DFT results

According to mBEEF, A15 Cr3Ge has a V/N of 11.4 A^3/atom.
According to LDA, Pb3CdSe4 (space group Amm2) (at 4 GPa) has a V/N of 23.8 A^3/atom.
At the PBEsol level, ScRhSnAl4 (space group P4/mmm) shows a V/N of 17.6 A^3/atom.
According to MS-PBEl, hexagonal Ag3Ir2Sc3 (space group No. 189) has a V/N of 18.5 A^3/atom.
At the r2SCAN level, La2P (space group I4/mmm) shows a V/N of 27.4 A^3/atom.
At the PBEsol level, tetragonal AgNi5P (space group No. 123) shows a V/N of 11.8 A^3/atom.
At the HSE06 level, Cu2HPSe4 (space group P1) shows a V/N of 20.1 A^3/atom.
According to r2SCAN, tetragonal Cu3Ba2YO6 has a V/N of 14.7 A^3/atom. In the lab, Cu3Ba2YO6 (P4/mmm) shows a volume of 14.75 Å³/atom (diffraction).